DFT results

crystal  symmetry  system  functional  remark  result  experimental value
Hf3CoSi3  C2/m  Ge substituting for Si (next to 3 Co, 5 Hf and 1 Si), 1 in 18  r2SCAN  -  mean density of states in a window of roughly ±0.4 eV centred on EF 0.475 states/eV per atom  -
Au1 Bi1 Sn2  R-3m  -  PET-OMat-S (machine-learned potential)  without LO-TO splitting  highest optical phonon frequency at Γ 112 cm^-1  -
Cd1 Ge2 O6 Sn1  C2/c  (010) face, film thickness 10.0 Å  r2SCAN  doubtful: it includes the strain energy of another functional's geometry  surface energy per unit area 0.48 J/m^2  -
TiPd2Au4  C2/m  (100) surface, 13.5 Å film  r2SCAN  -  avg. NN distance rNN 2.760 Å; z_max − z_min of the slab's atomic positions 12.72 Å; minimum atomic pair distance r_min 2.700 Å  -
Hf1 Mo1 O4  Cmmm  neutral vacancy on the oxygen sublattice (V_O) (next to 1 Hf and 2 Mo), 24-atom host supercell  r2SCAN  doubtful: the average over energy may be far from the value at the Fermi level itself, and can even change the other way  mean density of states in a window of roughly ±0.4 eV centred on EF 0.232 states/eV per atom; spin polarization P close to the Fermi level 80.19 %  -
Ge2Si3  I-4m2  neutral Ge interstitial, 50-atom cell, Si-rich  HSE06  doubtful: it includes the strain energy of another functional's geometry  energy of formation 4.79 eV  -
C3 Ge1 Si3 Sn1  P1  substitutional arsenic impurity at the carbon site (As_C) (site 6 of 6), 1 out of 12  PET-MAD-S 1.6 (machine-learned potential)  -  energy of substitution 0.64 eV  -
Mo1 S2 Ta1 Te2  Pm  neutral hydrogen in an interstitial position (H_i), supercell size: 24 atoms, reference: pure elements  rVV10  -  energy of formation -0.25 eV  -
Co4 Fe1 Ni2  R3m  (11-20) face, film thickness 4.9 Å  PBEsol  -  work function 4.46 eV  -
Pt2 Se10 Sn2 Ti1  -  neutral vacancy on the selenium sublattice (V_Se) (next to 1 Pt and 2 Sn) in a sheet, 30-atom host supercell  optB88-vdW  -  work function 5.24 eV  -
In1 N1 Y2  Cmcm  (001) face, film thickness 4.8 Å  r²SCAN+D3(BJ)  -  mean density of states in a window of roughly ±0.2 eV centred on EF 0.542 states/eV per atom  -
CdPo  F-43m  (110) surface, 7.1 Å film  r2SCAN  -  calculated minimum direct band gap 1.240 eV  -
Cu1 Pt2 Ti1  I4/mmm  (100) face, film thickness 3.9 Å  r2SCAN  -  surface energy per unit area 2.31 J/m^2  -
Co3 Ni1 Si4  P4/mmm  -  LDA (VWN)  -  mean density of states in a window of roughly ±0.4 eV centred on EF 0.728 states/eV per atom; maximum local spin moment 0.000 μB  -
Mo1 Si1 Ti1  Pnma  (001) face, film thickness 12.0 Å  r²SCAN+D3(BJ)-ATM  -  mean density of states in a window of roughly ±0.2 eV centred on EF 0.624 states/eV per atom  -
Mg5 P4 Sr1  P-3m1  (11-20) face, film thickness 8.4 Å  HSE06  -  E_vac − E_CBM 2.70 eV  -
Al3 In2 N8 Sc3  R3m  substitutional cadmium impurity at the indium site (Cd_In) (site 2 of 2), 25% Cd-doped  r2SCAN  doubtful  total spin moment per cell 0.442 μB; maximum local spin moment 0.420 μB  -
Mg8 P1 Se7  Immm  dopants on nearby sites  PBEsol+D3(BJ)  doubtful: it includes the strain energy of another functional's geometry  pairwise interaction energy ΔE_int (positive = repulsive) -1.282 eV  -
Ba1 Cu2 O2  I41/amd  substitutional hafnium impurity at the copper site (Hf_Cu), 1 out of 12  SevenNet-l3i5 (machine-learned potential)  -  energy of substitution -1.02 eV  -
BiInO3  Pnma  -  HSE06  -  mean atomic volume 13.7 Å^3/atom  volume = 13.99 Å³/atom (diffraction)
Fe1 Ir2 Pd1  R3m  (11-20) face, film thickness 4.0 Å  HSE06  -  calculated band gap Eg 0.00 eV  -
Cr1 Ni5  P-62m  (10-10) face, film thickness 14.7 Å  PBEsol  -  avg. NN distance rNN 2.419 Å; z_max − z_min of the slab's atomic positions 13.44 Å; minimum atomic pair distance r_min 2.386 Å  -
Au1 Bi2 Cu5 Sn4  P3m1  substitutional silicon impurity at the bismuth site (Si_Bi) (next to 6 Cu), 1 out of 6  r²SCAN+SOC  -  mean density of states in a window of roughly ±0.4 eV centred on EF 0.377 states/eV per atom  -
Ba2 O1 P2 Sr2  I4/mmm  (100) face, film thickness 12.1 Å  PBEsol  -  work function 2.46 eV  -
Ag2 Co2 O6 Te1  C2/m  -  PBEsol+DMFT  -  max. long-lived d moment (PM state) 2.872 μB; largest instantaneous d-shell moment m_inst 2.897 μB  -
Au3 Ba4  C2/m  -  r2SCAN  -  K0 21 GPa  -
Al5 Co1 Cu3 Ni1  P4mm  (110) face, film thickness 8.2 Å  HSEsol  -  magnetic moment per atom 0.09 μB/atom  -
Ca2Ir2Al3  C2/m  -  optB88-vdW  -  mean density of states in a window of roughly ±0.4 eV centred on EF 0.472 states/eV per atom  -
Mo2 S7 Se3 W3  Cm  two-dimensional structure, layer number N = 1  vdW-DF3-opt2  doubtful  E_vac − E_VBM 5.64 eV  -
Cu4 Ni1 Pt2 Rh1  I4/mmm  -  PBEsol  -  mean density of states in a window of roughly ±0.4 eV centred on EF 1.383 states/eV per atom; largest normal-mode wavenumber at the simulation cell's Brillouin-zone center 270.9 cm^-1; enthalpy of mixing ΔH_mix from the I4/mmm end members RhPt2Cu5 and RhPt2Ni5 43.73 meV/atom  -
Al1 Ga2 Hf2  Fdd2  neutral nitrogen in an interstitial position (N_i), supercell size: 30 atoms, reference: pure elements  AM05  doubtful: it includes the strain energy of another functional's geometry  energy of formation -1.07 eV  -
Br4 Cd1 Mn1  R-3m  neutral vacancy on the cadmium sublattice (V_Cd), 24-atom host supercell  HSE06  doubtful: the moment doesn't fit the electron count, so bands are partly filled on this k-mesh  calculated widest DOS gap near the Fermi level EF 3.704 eV; calculated HOMO-LUMO gap 0.000 eV; total spin moment per cell 21.51 μB; maximum local spin moment 4.559 μB  -